formula  space group  case  functional  remark  result  measured
Ba-I  -  -  vdW-DF2  -  elastic constant C33 12.0 GPa; elastic constant C44 9.9 GPa; elastic constant C66 9.9 GPa  C44 9.5 GPa (single crystal)
cubic Laves phase GdRh₂  -  -  r2SCANh  -  net magnetic moment 2.27 μB/atom  net moment 2.33 μB/atom (roughly, by magnetic measurements)
hexagonal Ti₂GaN  P6₃/mmc  -  r2SCAN+rVV10  -  elastic constant C33 310 GPa; elastic constant C44 134 GPa; elastic constant C66 125 GPa  -
rock-salt LaTe  Fm-3m  -  rVV10  -  volume 35.0 Å³/atom  volume 33.11 Å³/atom (diffraction)
triclinic Tl₄Ta₂S₁₁  P-1  -  r2SCAN+rVV10  -  volume 25.4 Å³/atom  volume 25.74 Å³/atom (diffraction)
Ti₃AlC₂ MAX phase  -  -  SCAN  -  isotropic shear modulus 138 GPa; isotropic Young's modulus 324 GPa; isotropic Poisson's ratio 0.178; elastic constant C11 383 GPa; elastic constant C12 81.1 GPa; elastic constant C13 69.4 GPa  shear modulus 124 GPa, Young's modulus 301 GPa (polycrystal, coarse-grained), Poisson's ratio 0.2 (295 K, pulse-echo ultrasound)
Ba2GdNbO6  I4/m  -  RPBE  -  electronic permittivity 4.91  -
hexagonal Mn3Ge  P63/mmc  -  HSEsol  -  net magnetic moment 1.02 μB/atom  Mn3Ge (D0_22, I4/mmm): saturation moment per atom 0.23 μB (298 K, composition Mn3.4Ge)
NaBrO3  P213  -  B3LYP  of the electrons alone, at long wavelengths  refractive index 1.58; birefringence 0.000  refractive index 1.661 (cubic, at 347.15 nm)
Ba2ZrS4  I4/mmm  -  revTPSS  -  formation energy -2.04 eV/atom  -
ilmenite NaBiO3  R-3  -  r2SCAN+D4  -  volume 14.1 Å³/atom  volume 14.31 Å³/atom (diffraction)
orthorhombic Ba₃Dy₂P₄S₁₆  Pbcn  -  RPBE  -  formation energy -1.13 eV/atom  -
vacancy-ordered double perovskite Rb₂TeBr₆  -  -  PBEsol  -  lattice constant a 10.722 Å  a = 10.713 Å (X-ray diffraction)
tetragonal Mn₂B  -  -  PBE+D3  -  lattice constant a 5.027 Å; lattice constant c 4.105 Å  a = 5.148, c = 4.208 Å (CuAl2 type, X-ray diffraction)
hexagonal ReB₂  -  -  r2SCAN+D4  -  longitudinal speed of sound 7.69 km/s; transverse speed of sound 4.82 km/s; Debye temperature 754 K  Debye temperature 731 K (hexagonal ReB2 type, 295 K, from elastic constants, resonant ultrasound spectroscopy)
β-CdP₂  -  on the r2SCAN+D4 structure  r2SCAN  -  electronic permittivity 8.91  CdP2 (tetragonal): electronic permittivity 7.7 (single crystal, along c, 300 K, infrared reflectivity oscillator fit)
orthorhombic LuNiSi₃  Cmmm  -  HSEsol  -  volume 15.3 Å³/atom  -
monoclinic K₃Ta₂AsSe₁₁  Cc  -  PBE  -  lattice constant a 15.245 Å; lattice constant b 13.484 Å; lattice constant c 10.089 Å; cell angle β 99.17 degrees  -
rock salt YbS  Fm-3m  -  vdW-DF2  the same as without the splitting, since it is a metal in vdW-DF2  highest phonon at Γ with LO-TO splitting 185 cm⁻¹  zone-centre LO phonon 276 cm⁻¹ (77 K, IR)
cubic Cu  Fm-3m  -  BEEF-vdW  -  bulk modulus 122 GPa  bulk modulus 133 GPa (typical textbook value)
LiIn  Fd-3m  -  optB86b-vdW  -  longitudinal speed of sound 3.13 km/s; transverse speed of sound 1.45 km/s; Debye temperature 156 K  -
pyrite-type NiS₂  Pa-3  -  r2SCANh  -  computed least direct gap 2.15 eV  -
orthorhombic SrBi₂Nb₂O₉  Cmc2₁  -  PBEsol  without LO-TO splitting  highest zone-center phonon frequency 870 cm-1  -
monoclinic BiMnO₃  C2/c  -  BLYP  -  computed band gap 0.84 eV  band gap 0.9 eV (monoclinic distorted perovskite, powder, soft X-ray emission and absorption)